DFT results

compound & space group & system & functional & result & lab value \\
\hline
orthorhombic SrCuO2 & - & point defect Sb(Cu), 1 out of 8 & r2SCAN & unit-cell parameter a 3.629 Å; lattice constant b 16.27 Å; lattice constant c 3.974 Å; average of the 4 shortest interatomic distances from the doping site 2.045 Å; volumetric strain based on volume per atom 2.901 % & - \\
HgZnS2 & - & (11-20) film, about 8 Å thick (on the ordered crystal's own axes) & PBEsol & unit-cell parameter a 6.852 Å; lattice constant b 6.941 Å; mean nearest-neighbor separation 2.332 Å; thickness d from the bottommost to the topmost atom 6.677 Å & - \\
La2AlSi & - & (110) film, about 10 Å thick (on the ordered crystal's own axes) & PBEsol & unit-cell parameter a 7.393 Å; lattice constant b 8.879 Å; mean nearest-neighbor separation 2.759 Å; thickness d from the bottommost to the topmost atom 9.361 Å & - \\
LaCoNiAs2 & Cmme & point defect P(As) (4-fold site), 1 out of 12 & r2SCAN & unit-cell parameter a 5.948 Å; lattice constant b 5.957 Å; lattice constant c 9.387 Å; average of the 4 shortest interatomic distances from the doping site 2.269 Å; volumetric strain based on volume per atom -0.775 % & - \\
Hf2TiN2 & C2/m & - & r2SCAN & unit-cell parameter a 10.05 Å; lattice constant b 4.615 Å; lattice constant c 6.152 Å & - \\
X1-lanthanum oxyorthosilicate & - & point defect Lu(La) (8-fold site), 1 out of 8 & HSE06 & unit-cell parameter a 9.166 Å; lattice constant b 7.714 Å; lattice constant c 6.902 Å; average of the 8 shortest interatomic distances from the doping site 2.420 Å; volumetric strain based on volume per atom -1.888 % & - \\
SrCdSbBr & R-3m & point defect As(Sb), 1 out of 8 & r2SCAN+D3(BJ) & unit-cell parameter a 4.695 Å; lattice constant c 39.69 Å; average of the 7 shortest interatomic distances from the doping site 3.000 Å; volumetric strain based on volume per atom -0.737 % & - \\
Sr2Cu4Ga3Sn & P-4m2 & Pd substituting for Cu (site 3 of 3), 6.25% Pd & r2SCAN & unit-cell parameter a 4.366 Å; lattice constant c 10.29 Å; average of the 5 shortest interatomic distances from the doping site 2.642 Å; volumetric strain based on volume per atom 0.345 % & - \\
MgZrRhIn & F-43m & Ta substituting for Zr, 1 in 16 & r2SCAN & unit-cell parameter a 6.595 Å; average of the 8 shortest interatomic distances from the doping site 2.762 Å; volumetric strain based on volume per atom -0.224 % & - \\
alpha-molybdenum(VI) oxide & Pnma & point defect Au(Mo), 25% Au doping & r2SCAN+rVV10 & unit-cell parameter a 13.26 Å; lattice constant b 3.778 Å; lattice constant c 3.901 Å; average of the 4 shortest interatomic distances from the doping site 1.942 Å; volumetric strain based on volume per atom -1.262 % & - \\
orthorhombic magnesium germanium nitride & Pna21 & point defect Ta(Ge), 1 out of 8 & r2SCAN & unit-cell parameter a 5.593 Å; lattice constant b 6.604 Å; lattice constant c 5.200 Å; average of the 4 shortest interatomic distances from the doping site 1.989 Å; volumetric strain based on volume per atom 2.301 % & - \\
Tl2O2ClBr & Pmm2 & - & HSE06+D3 & unit-cell parameter a 3.729 Å; lattice constant b 4.147 Å; lattice constant c 8.671 Å; ρ_calc 6.887 g/cc; mean nearest-neighbor separation 2.350 Å; average spacing between adjacent layers 8.671 Å & - \\
HfPd2Si2 & I4/mmm & - & r2SCAN & unit-cell parameter a 3.907 Å; lattice constant c 10.22 Å; ρ_calc 9.529 g/cc; mean nearest-neighbor separation 2.465 Å; separation of the closest pair of atoms 2.250 Å & - \\
Ga4Al4As5Sb3 & P3m1 & - & r2SCAN & unit-cell parameter a 4.130 Å; lattice constant c 27.30 Å & - \\
K2Sn2S5 & C2/c & point defect Se(S) (site 1 of 3), 1 out of 20 & r2SCAN & unit-cell parameter a 11.14 Å; lattice constant b 7.836 Å; lattice constant c 11.71 Å; average of the 2 shortest interatomic distances from the doping site 2.610 Å; volumetric strain based on volume per atom 0.575 % & - \\
Ca3Ga3Si2TaO14 & P321 & point defect N(O) (next to 1 Ga and 1 Si), 1 out of 28 & r2SCAN & unit-cell parameter a 8.139 Å; lattice constant c 4.977 Å; average of the 2 shortest interatomic distances from the doping site 1.809 Å; volumetric strain based on volume per atom 0.677 % & - \\
ordered Sc4.5In1.5N & P-3m1 & point defect Zn(In) (site 2 of 2), 1 out of 6 & r2SCAN & unit-cell parameter a 6.328 Å; lattice constant c 7.761 Å; average of the 12 shortest interatomic distances from the doping site 3.146 Å; volumetric strain based on volume per atom -0.983 % & - \\
Zr5Te4 & I4/m & point defect Ti(Zr) (7-fold site), 1 out of 15 & r2SCAN & unit-cell parameter a 10.83 Å; lattice constant c 3.870 Å; average of the 7 shortest interatomic distances from the doping site 2.940 Å; volumetric strain based on volume per atom -0.896 % & - \\
MgPb2SnSe2S2 & P21/m & - & PBEsol & unit-cell parameter a 7.162 Å; lattice constant b 4.091 Å; lattice constant c 13.65 Å; ρ_calc 6.585 g/cc; mean nearest-neighbor separation 2.779 Å; conventional-cell β 100.5 deg & - \\
InSnI3 & Cmcm & Te substituting for I (site 2 of 2), 1 in 18 & PBEsol & unit-cell parameter a 4.452 Å; lattice constant b 14.73 Å; lattice constant c 11.51 Å; average of the 4 shortest interatomic distances from the doping site 3.094 Å; volumetric strain based on volume per atom -1.299 % & - \\
TiCu2Al & P4mm & - & r2SCAN & unit-cell parameter a 3.064 Å; lattice constant c 17.41 Å & - \\
GaNbO4 & C2/m & - & HSE06 & unit-cell parameter a 12.50 Å; lattice constant b 3.779 Å; lattice constant c 6.611 Å; ρ_calc 5.063 g/cc; mean nearest-neighbor separation 1.876 Å; conventional-cell β 107.9 deg & a = 12.66, b = 3.792, c = 6.615 Å (diffraction, on the paper's own axes) \\
Ta2NbMoS8 & Pmm2 & - & r2SCAN+D3(BJ) & unit-cell parameter a 3.289 Å; lattice constant b 12.23 Å; lattice constant c 5.711 Å & - \\
monoclinic strontium metaniobate & - & - & HSE06 & unit-cell parameter a 7.731 Å; lattice constant b 5.597 Å; lattice constant c 10.99 Å; conventional-cell β 90.34 deg & a = 7.729, b = 5.599, c = 11.006 Å (powder XRD refinement, on the paper's own axes) \\